zinc-blende gallium(III) antimonide (F$\bar{4}$3m, cubic) | r2SCANh | calculated maximum bandgap in the neighbourhood of the Fermi energy: 0.652 eV | calculated energy of the lowest unoccupied state relative to the highest occupied state: 0.652 eV [measured: band gap 0.72 eV (cubic, 300 K)]
monoclinic WMoS$_{2}$Se$_{2}$ (Pm, monoclinic), substitutional Cl on the S site (site 2 of 4), 1/8 substitution | rVV10 | calculated maximum bandgap in the neighbourhood of the Fermi energy: 0.603 eV | calculated energy of the lowest unoccupied state relative to the highest occupied state: 0.000 eV [measured: WMoS2Se2 (alloy, P63/mmc): optical gap 1.74 eV (nanostructure, UV-Vis absorbance)]
rutile-type silicon dioxide | DFT-PBEsol | calculated maximum bandgap in the neighbourhood of the Fermi energy: 5.402 eV | calculated energy of the lowest unoccupied state relative to the highest occupied state: 5.402 eV [measured: optical gap 8.75 eV (single crystal, 290 K, optical absorption threshold)]
MgCd3HgTe5 (Imm2), neutral Te vacancy (site 3 of 5), 30-atom cell | r2SCAN+D3(BJ)-ATM | calculated maximum bandgap in the neighbourhood of the Fermi energy: 1.162 eV | calculated energy of the lowest unoccupied state relative to the highest occupied state: 1.162 eV
trigonal GaAl$_{2}$As$_{3}$ (P3m1, trigonal), substitutional Si on the Ga site, 11.1% Si substitution | DFT-r2SCAN | calculated maximum bandgap in the neighbourhood of the Fermi energy: 1.308 eV | calculated energy of the lowest unoccupied state relative to the highest occupied state: 0.000 eV
quartz-type beryllium difluoride (P3$_{1}$21, trigonal), substitutional Li on the Be site, 16.7% Li substitution | r2SCANh | calculated maximum bandgap in the neighbourhood of the Fermi energy: 8.186 eV | calculated energy of the lowest unoccupied state relative to the highest occupied state: 0.000 eV | total spin moment m$_{s}$ of the cell: 1 μB | highest spin moment of any atom: 0.225 μB
Bi2Sb2S3Te3 (Cm), neutral S vacancy (site 3 of 3), 30-atom cell | PBE+D3(BJ) | calculated maximum bandgap in the neighbourhood of the Fermi energy: 0.285 eV | calculated energy of the lowest unoccupied state relative to the highest occupied state: 0.285 eV
HfTiO4 (Cm), neutral Hf vacancy (site 2 of 2), 36-atom cell | B3LYP | calculated maximum bandgap in the neighbourhood of the Fermi energy: 2.089 eV | calculated energy of the lowest unoccupied state relative to the highest occupied state: 1.085 eV | total spin moment m$_{s}$ of the cell: 4 μB | highest spin moment of any atom: 0.715 μB [measured: HfTiO4 (orthorhombic, Pbcn): optical gap 3.42 eV (nanostructure, nanocrystalline sputtered film, allowed indirect transition, optical transmission)]
trigonal beryllium dibromide (BeBr$_{2}$) (P3$_{1}$21, trigonal), substitutional Al on the Be site, 1/9 substitution | DFT-PBE | calculated maximum bandgap in the neighbourhood of the Fermi energy: 2.268 eV | calculated energy of the lowest unoccupied state relative to the highest occupied state: 0.467 eV
α-germanium(IV) nitride, neutral vacancy on the N sublattice (site 3 of 4), simulation box of 28 atoms | PW91 | calculated maximum bandgap in the neighbourhood of the Fermi energy: 1.281 eV | calculated energy of the lowest unoccupied state relative to the highest occupied state: 0.000 eV
monoclinic Sr$_{2}$HfSnO$_{6}$ (C2/m, monoclinic), neutral vacancy on the O sublattice (4-fold site), simulation box of 30 atoms | r2SCAN+D3(BJ)-ATM | calculated maximum bandgap in the neighbourhood of the Fermi energy: 3.037 eV | calculated energy of the lowest unoccupied state relative to the highest occupied state: 3.037 eV
rhombohedral GeSi$_{4}$ (R3m, rhombohedral) | GFN1-xTB (tight binding) | calculated maximum bandgap in the neighbourhood of the Fermi energy: 0.427 eV | calculated energy of the lowest unoccupied state relative to the highest occupied state: 0.427 eV [measured: Si0.8Ge0.2 (alloy, amorphous): optical gap 1.62 eV (film, hydrogenated (a-Si1-xGex:H), glow discharge)]
trigonal Sn$_{2}$SSe$_{3}$ (P3m1, trigonal) | HSE06@PBE | calculated maximum bandgap in the neighbourhood of the Fermi energy: 1.218 eV | calculated energy of the lowest unoccupied state relative to the highest occupied state: 1.218 eV
Al2Se2ClBr (Pmm2), neutral Li interstitial, under -1.2% of biaxial strain in the (001) plane (on the ordered crystal's own axes), 24-atom cell | PBE+D3(BJ) | calculated maximum bandgap in the neighbourhood of the Fermi energy: 0.936 eV | calculated energy of the lowest unoccupied state relative to the highest occupied state: 0.000 eV
triclinic In$_{5}$Ga$_{3}$Se$_{5}$S$_{3}$ (P1, triclinic), neutral antisite Se on the In sublattice (site 5 of 5), simulation box of 32 atoms | MS2 | calculated maximum bandgap in the neighbourhood of the Fermi energy: 0.724 eV | calculated energy of the lowest unoccupied state relative to the highest occupied state: 0.724 eV
orthorhombic GaAl$_{2}$PAs$_{2}$ (Imm2, orthorhombic) | DFT-PBE | calculated maximum bandgap in the neighbourhood of the Fermi energy: 1.480 eV | calculated energy of the lowest unoccupied state relative to the highest occupied state: 1.480 eV
trigonal sulphur (S) (P3$_{1}$21, trigonal), neutral single vacancy, simulation box of 24 atoms | DFT-PBEsol | calculated maximum bandgap in the neighbourhood of the Fermi energy: 0.783 eV | calculated energy of the lowest unoccupied state relative to the highest occupied state: 0.132 eV [measured: undoped S (Fddd): band gap 2.6 eV (300 K)]
HfSiO4 (Cmmm), P substituting for O (next to 1 Si), 6.25% P | HSE06+D3(BJ)-ATM (remark: doubtful) | calculated maximum bandgap in the neighbourhood of the Fermi energy: 1.748 eV [measured: undoped HfSiO4 (amorphous): band gap 6.0 eV]
orthorhombic Cd$_{3}$ZnS$_{2}$Te$_{2}$ (Cmm2, orthorhombic) | PBE0@PBE | calculated maximum bandgap in the neighbourhood of the Fermi energy: 1.949 eV | calculated energy of the lowest unoccupied state relative to the highest occupied state: 1.949 eV
diamond cubic elemental silicon (Fd$\bar{3}$m, cubic), substitutional Al, 3.12% Al substitution | DFT-PBE | calculated maximum bandgap in the neighbourhood of the Fermi energy: 0.550 eV | calculated energy of the lowest unoccupied state relative to the highest occupied state: 0.000 eV [measured: undoped Si (diamond structure, Fd-3m): band gap 1.12 eV]
γ-Si3N4 (Fd-3m), neutral N vacancy, 28-atom cell | DFT-r2SCAN (remark: doubtful) | calculated maximum bandgap in the neighbourhood of the Fermi energy: 1.305 eV [measured: undoped Si3N4 (cubic spinel, Fd-3m): band gap 4.8 eV (powder, soft X-ray absorption and emission spectroscopy)]
orthorhombic hafnium nitride bromide (HfNBr) (Pmmn, orthorhombic), neutral vacancy on the Br sublattice, simulation box of 24 atoms | DFT (LDA) | calculated maximum bandgap in the neighbourhood of the Fermi energy: 1.671 eV | calculated energy of the lowest unoccupied state relative to the highest occupied state: 0.000 eV
cubic Cd$_{3}$ZnS$_{4}$ (P$\bar{4}$3m, cubic) | DFT (LDA) | calculated maximum bandgap in the neighbourhood of the Fermi energy: 1.172 eV | calculated energy of the lowest unoccupied state relative to the highest occupied state: 1.172 eV
monoclinic Mg$_{4}$CdCuO$_{6}$ (P2/m, monoclinic) | PBE+D3 (remark: doubtful) | calculated maximum bandgap in the neighbourhood of the Fermi energy: 1.294 eV
GeSb2SeTe3, neutral Te vacancy (next to 3 Ge and 3 Sb) in a sheet, 28-atom cell | DFT-PBEsol | calculated maximum bandgap in the neighbourhood of the Fermi energy: 0.349 eV | calculated energy of the lowest unoccupied state relative to the highest occupied state: 0.349 eV
FeNiHf2O6 (R3) | DFT-PBEsol | calculated maximum bandgap in the neighbourhood of the Fermi energy: 1.043 eV | calculated energy of the lowest unoccupied state relative to the highest occupied state: 0.000 eV
rhombohedral MgCdSn$_{2}$O$_{6}$ (R3, rhombohedral) | HSEsol | calculated maximum bandgap in the neighbourhood of the Fermi energy: 3.349 eV | calculated energy of the lowest unoccupied state relative to the highest occupied state: 3.349 eV
KAgBr2 (P-3m1), neutral Ag-on-K antisite, 36-atom cell | TPSS | calculated maximum bandgap in the neighbourhood of the Fermi energy: 2.167 eV | calculated energy of the lowest unoccupied state relative to the highest occupied state: 2.167 eV
monoclinic In$_{5}$PAs$_{4}$ (Cm, monoclinic) | PBEsol0 | calculated maximum bandgap in the neighbourhood of the Fermi energy: 1.123 eV | calculated energy of the lowest unoccupied state relative to the highest occupied state: 1.123 eV
zinc-blende InP (F-43m), neutral P-on-In antisite, 32-atom cell | HSE06@PBE | calculated maximum bandgap in the neighbourhood of the Fermi energy: 0.752 eV | calculated energy of the lowest unoccupied state relative to the highest occupied state: 0.752 eV [measured: undoped InP (cubic (-43m), F-43m): band gap 1.35 eV]
zinc-blende aluminium phosphide, neutral native Al interstitial, simulation box of 54 atoms | PBE+D3(BJ) | calculated maximum bandgap in the neighbourhood of the Fermi energy: 1.080 eV | calculated energy of the lowest unoccupied state relative to the highest occupied state: 0.000 eV [measured: undoped AlP (F-43m): band gap 2.49 eV (300 K, indirect)]
monoclinic Al$_{5}$B$_{2}$P$_{7}$ (Cm, monoclinic), substitutional In on the Al site (site 1 of 3), 1/10 substitution | HSE06@PBE | calculated maximum bandgap in the neighbourhood of the Fermi energy: 1.540 eV | calculated energy of the lowest unoccupied state relative to the highest occupied state: 1.540 eV